Q: What does PBE+D3(BJ) give for hexagonal ordered In₀.₅Ga₀.₅S [P6̄m2, No. 187] (at the lattice parameters of InGaSe₂)?
A: The lowest optical phonon frequency at Γ (imaginary shown as negative) is 13.71 cm-1.

Q: What does PBE give for tetragonal copper(II) sulfide (CuS) [P4₂/mmc, No. 131] (uniaxial [110] strain of +0.5%)?
A: The cell length a is 3.502 Å, the lattice parameter c is 5.997 Å, the density is 4.318 g/cm3, the mean nearest-neighbour distance is 2.305 Å, the shortest bond length from Cu to its first coordination sphere is 2.305 Å and the longest Cu bond length in the first coordination shell is 2.305 Å.
In the lab, unstrained CuS (P63/mmc) shows a density of 4.6 g/cm³ (288 to 298 K).

Q: What does PBE+D3(BJ) give for CdI2-type vanadium ditelluride (uniaxial [0001] strain of +1%)?
A: The mean transverse strain ε_trans is -0.228 %.

Task: estimate the BLYP result for orthorhombic ruthenium vanadium oxide (RuVO₄) [Cmmm, No. 65] (biaxially strained by -1.5% in the (001) plane).
Answer: DOS within ~0.2 eV of E_F 0.622 states/eV per atom

Q: What does PBEsol give for TiPdSi2 [Pmc21]?
A: The DOS within ~0.4 eV of E_F is 0.535 states/eV per atom.

Q: What does MACE-MPA-0 (machine-learned potential) give for CsCl-type HgCa (remark: without LO-TO splitting)?
A: The highest Γ-point phonon frequency is 113 cm-1.

Q: What does TASK give for cubic antiperovskite Na₃OCl (biaxially strained by +2% in the (111) plane)?
A: The effective mass of electrons is 0.47 m0.

Q: What does MACE-MPA-0 (machine-learned potential) give for trigonal magnesium cadmium zinc oxide (MgCdZn₄O₆) [P3m1, No. 156]?
A: The average volume per atom is 13 Å³/atom.

Task: estimate the PET-OMAD-S (machine-learned potential) result for trigonal Mo₃ZrC₂N₂ [P3̄m1, No. 164] (biaxially strained by +2% in the (112̄0) plane).
Answer: average volume per atom 11 Å³/atom

Task: estimate the r2SCAN result for a nanosheet of NbNBr.
Answer: DOS within ~0.2 eV of E_F 1.371 states/eV per atom

Task: estimate the LDA (VWN) result for cubic niobium nickel silicide (NbNiSi) [F4̄3m, No. 216].
Answer: DOS within ~0.2 eV of E_F 0.900 states/eV per atom and mean magnitude of the group velocity on the Fermi surface 3.225 10⁵ m/s

Task: estimate the PBE+D3(BJ) result for β-antimony telluride [C2/m, No. 12] (at a pressure of 1 GPa).
Answer: cell length a 15.04 Å, unit cell dimension b 4.217 Å, lattice parameter c 9.473 Å, density 6.943 g/cm3, mean nearest-neighbour distance 2.894 Å and shortest bond length from Sb to its first coordination sphere 2.885 Å
Measurements on Sb2Te3 (R-3m) at ambient pressure find a density of 6.5 g/cm³ (300 K).

Q: What does PBE give for trigonal strontium magnesium phosphide (SrMg₂P₂) [P3̄m1, No. 164]?
A: The average volume per atom is 23 Å³/atom.

Q: What does PBE give for rhombohedral bismuth ruthenium iron oxide (Bi₂RuFeO₆) [R3, No. 146]?
A: The cell length a is 5.665 Å, the lattice parameter c is 13.85 Å, the density is 8.683 g/cm3 and the mean nearest-neighbour distance is 2.088 Å.

Q: What does PET-OMAD-S (machine-learned potential) give for rhombohedral ordered Sn₀.₁Si₀.₄Ge₀.₅ [R3m, No. 160]?
A: The elastic modulus C44 is 29.76 GPa.

Task: estimate the PET-MAD-S 1.6 (machine-learned potential) result for monoclinic TiGe₂O₆ [C2, No. 5] (uniaxial [001] strain of -1.5%).
Answer: E_strain 0.548 meV atom⁻¹ and tension-positive uniaxial stress -0.790 GPa

Task: estimate the PET-MAD-S 1.6 (machine-learned potential) result for Ca4Al6O13 [I-43m] (-1% biaxial strain in the (001) plane).
Answer: E_strain 1.237 meV atom⁻¹ and average in-plane stress (tensile positive) -1.323 GPa

Task: estimate the PBE+D3(BJ) result for NbWS2Se2 [Pm] (-0.75% uniaxial strain along [010]).
Answer: calculated band gap E_g 0.0 eV

Q: What does optB86b-vdW give for CuGaS2 [P3m1] (+2% biaxial strain in the (10-10) plane) (remark: doubtful: the average over energy may be far from the value at the Fermi level itself, and can even change the other way)?
A: The DOS within ~0.2 eV of E_F is 0.156 states/eV per atom.

Task: estimate the PBE result for trigonal Co-Cu compound CoCu₂ [P3̄m1, No. 164].
Answer: density 8.877 g/cm3, mean nearest-neighbour distance 2.518 Å, cell length a 2.518 Å, lattice parameter c 6.340 Å and average Co-site bond length (12 nearest neighbors) 2.537 Å

Q: What does PBE give for monoclinic ordered Hf₀.₅Ti₀.₅SiO₄ [Pm, No. 6] (biaxially strained by -2% in the (001) plane)?
A: The longest Ti bond length in the first coordination shell is 2.042 Å and the strain perpendicular to the (001) plane is 2.011 %.

Q: What does CHGNet 0.3.0 (machine-learned potential) give for hexagonal zirconium nitride (ZrN) [P6₃/mmc, No. 194] (uniaxial [112̄0] strain of +0.75%)?
A: The average volume per atom is 12 Å³/atom.
As measured, unstrained ZrN (Fm-3m) has a volume of 11.99 Å³/atom (diffraction).

Task: estimate the PBE result for cubic Ru-Ti compound RuTi₂ [Fm3̄m, No. 225].
Answer: average volume per atom 18 Å³/atom

Q: What does PBEsol give for CuAu-type BiLi ([100] axis strained by +2.4%, remaining dimensions unchanged)?
A: The mean nearest-neighbour distance is 3.158 Å, the shortest bond length from Li to its first coordination sphere is 3.158 Å and the longest Li bond length in the first coordination shell is 3.410 Å.